{"compound": "S1 Zr1", "space_group": "No. 129", "method": "LDA", "density of states N(E) averaged over approximately EF ± 0.2 eV [states/eV per atom]": 0.647}
{"compound": "Si4 Ta1 Ti1(010)", "space_group": "No. 38", "system": "7.1 Å slab", "method": "BLYP", "density of states N(E) averaged over approximately EF ± 0.2 eV [states/eV per atom]": 0.491}
{"compound": "Ni1 Si4 Ti1(11-20)", "space_group": "No. 166", "system": "5.5 Å slab", "method": "GGA-PBEsol", "density of states N(E) averaged over approximately EF ± 0.2 eV [states/eV per atom]": 0.586}
{"compound": "C1 Nb1", "system": "(001)-oriented slab, with a thickness of about 9 Å", "method": "r²SCAN", "density of states N(E) averaged over approximately EF ± 0.2 eV [states/eV per atom]": 0.375}
{"compound": "PtPdGeSi", "space_group": "P21/m", "system": "(010) surface, 5.4 Å film", "method": "GGA-PBE", "density of states N(E) averaged over approximately EF ± 0.2 eV [states/eV per atom]": 0.466}
{"compound": "Mo1 Si6 W2(100)", "space_group": "No. 69", "system": "9.1 Å slab", "method": "r²SCAN", "density of states N(E) averaged over approximately EF ± 0.2 eV [states/eV per atom]": 0.449}
{"compound": "Cd3 Sc1(0001)", "space_group": "No. 194", "system": "9.6 Å slab", "method": "GGA-PBEsol", "remark": "doubtful", "density of states N(E) averaged over approximately EF ± 0.2 eV [states/eV per atom]": 0.654}
{"compound": "Cd1 La2 Pb1 Pd4", "space_group": "No. 164", "method": "revPBE", "density of states N(E) averaged over approximately EF ± 0.2 eV [states/eV per atom]": 0.582}
{"compound": "Ag1 Co1", "space_group": "No. 187", "method": "WC", "density of states N(E) averaged over approximately EF ± 0.2 eV [states/eV per atom]": 1.143, "mean Fermi velocity ⟨vF⟩ [10⁵ m/s]": 3.045, "spin polarization near EF [%]": -73.45, "highest spin moment of any atom [Bohr magnetons]": 1.717}
{"compound": "D022 TiAl3(100)", "system": "7.6 Å slab", "method": "RPBE", "density of states N(E) averaged over approximately EF ± 0.2 eV [states/eV per atom]": 0.735}
{"compound": "Fe2 Ni1", "space_group": "No. 164", "method": "LDA", "density of states N(E) averaged over approximately EF ± 0.2 eV [states/eV per atom]": 1.401, "mean Fermi velocity ⟨vF⟩ [10⁵ m/s]": 2.456, "spin polarization near EF [%]": -50.12, "highest spin moment of any atom [Bohr magnetons]": 2.389}
{"compound": "eta-TiNi3(0001)", "space_group": "No. 194", "system": "14.4 Å slab", "method": "r²SCAN", "remark": "doubtful", "density of states N(E) averaged over approximately EF ± 0.2 eV [states/eV per atom]": 0.358}
{"compound": "RuCoAl2", "space_group": "P21", "method": "LDA", "density of states N(E) averaged over approximately EF ± 0.2 eV [states/eV per atom]": 0.760}
{"compound": "body-centered cubic Ta(110)", "system": "9.3 Å slab", "method": "LDA (VWN)", "density of states N(E) averaged over approximately EF ± 0.2 eV [states/eV per atom]": 1.326}
{"compound": "C2 Nb1 Ta1(11-20)", "space_group": "No. 166", "system": "9.4 Å slab", "method": "GGA-PBEsol", "density of states N(E) averaged over approximately EF ± 0.2 eV [states/eV per atom]": 0.387}
{"compound": "B4 Cr1(010)", "space_group": "No. 58", "system": "8.2 Å slab", "method": "r²SCAN", "density of states N(E) averaged over approximately EF ± 0.2 eV [states/eV per atom]": 0.292}
{"compound": "B2 CoFe", "observed": "ordered moment = 2.9 μB (for Fe, ordered alloy, neutron diffraction and magnetometer)", "method": "LDA", "density of states N(E) averaged over approximately EF ± 0.2 eV [states/eV per atom]": 0.922, "mean Fermi velocity ⟨vF⟩ [10⁵ m/s]": 3.464, "spin polarization near EF [%]": -66.28, "highest spin moment of any atom [Bohr magnetons]": 2.632}
{"compound": "VO2(R)", "system": "(100)-oriented surface, 9.1 Å slab", "method": "GGA-PBEsol", "density of states N(E) averaged over approximately EF ± 0.2 eV [states/eV per atom]": 0.415, "spin polarization near EF [%]": 87.23, "highest spin moment of any atom [Bohr magnetons]": 1.338}
{"compound": "FeCoNi", "space_group": "Imm2", "system": "(010) surface, 5.3 Å film", "method": "GGA-PBEsol", "density of states N(E) averaged over approximately EF ± 0.2 eV [states/eV per atom]": 1.263, "spin polarization near EF [%]": -70.19, "highest spin moment of any atom [Bohr magnetons]": 2.837}
{"compound": "Cd2 Ni3 Sn2", "space_group": "No. 12", "method": "GGA-PBE", "density of states N(E) averaged over approximately EF ± 0.2 eV [states/eV per atom]": 0.584}
{"compound": "Cr1 Sb1", "system": "(10-10)-oriented slab, with a thickness of about 10 Å", "method": "GGA-PBE", "density of states N(E) averaged over approximately EF ± 0.2 eV [states/eV per atom]": 0.458, "spin polarization near EF [%]": 46.30, "highest spin moment of any atom [Bohr magnetons]": 3.126}
{"compound": "rutile RuO2(001)", "system": "7.7 Å slab", "method": "WC", "density of states N(E) averaged over approximately EF ± 0.2 eV [states/eV per atom]": 0.486}
{"compound": "Co1 Ge1 Ni1 Si1(110)", "space_group": "No. 25", "system": "8.9 Å slab", "method": "r²SCAN", "remark": "doubtful: the cells may differ in a second way, such as a distortion that only some of them made, so their differences needn't come from the stated change", "density of states N(E) averaged over approximately EF ± 0.2 eV [states/eV per atom]": 0.621}
{"compound": "Co", "system": "(0001)-oriented slab, approx. thickness 14 Å, Fe instead of the outermost Co", "method": "r²SCAN", "density of states N(E) averaged over approximately EF ± 0.2 eV [states/eV per atom]": 0.959, "spin polarization near EF [%]": -72.35, "highest spin moment of any atom [Bohr magnetons]": 2.927}
{"compound": "Ge1 Pt2 Si1", "system": "(100)-oriented slab, approximately 7 Å in thickness, {110}-oriented with respect to the parent tetragonal axes", "method": "GGA-PBEsol", "density of states N(E) averaged over approximately EF ± 0.2 eV [states/eV per atom]": 0.268}
{"compound": "MoRu", "space_group": "P-6m2", "system": "(11-20) surface, 6.9 Å film", "method": "GGA-PBEsol", "density of states N(E) averaged over approximately EF ± 0.2 eV [states/eV per atom]": 1.161}
{"compound": "Ni1 Pt1", "space_group": "No. 187", "observed": "Ni0.5Pt0.5 (alloy, Fm-3m): ordered moment = 0.28 μB (for Ni, magnetic diffuse neutron scattering)", "method": "GGA-PBE", "density of states N(E) averaged over approximately EF ± 0.2 eV [states/eV per atom]": 1.774, "mean Fermi velocity ⟨vF⟩ [10⁵ m/s]": 2.457, "spin polarization near EF [%]": -75.32, "highest spin moment of any atom [Bohr magnetons]": 0.812}
{"compound": "Au1 Cu2 Ni6 Sn3(10-10)", "space_group": "No. 164", "system": "7.3 Å slab", "method": "GGA-PBEsol", "density of states N(E) averaged over approximately EF ± 0.2 eV [states/eV per atom]": 0.705}
{"compound": "rock-salt ScN(001)", "space_group": "No. 225", "system": "20.1 Å slab", "method": "revPBE", "density of states N(E) averaged over approximately EF ± 0.2 eV [states/eV per atom]": 0.016}
{"compound": "Ag1 Ca1(010)", "space_group": "No. 63", "system": "11.4 Å slab", "method": "LDA", "remark": "doubtful", "density of states N(E) averaged over approximately EF ± 0.2 eV [states/eV per atom]": 0.667}
{"compound": "Pt1 Rh1(11-20)", "space_group": "No. 166", "system": "6.9 Å slab", "method": "GGA-PBE", "density of states N(E) averaged over approximately EF ± 0.2 eV [states/eV per atom]": 1.991}
{"compound": "Al1 Pt1", "space_group": "No. 123", "method": "revPBE", "density of states N(E) averaged over approximately EF ± 0.2 eV [states/eV per atom]": 0.332, "mean Fermi velocity ⟨vF⟩ [10⁵ m/s]": 9.249}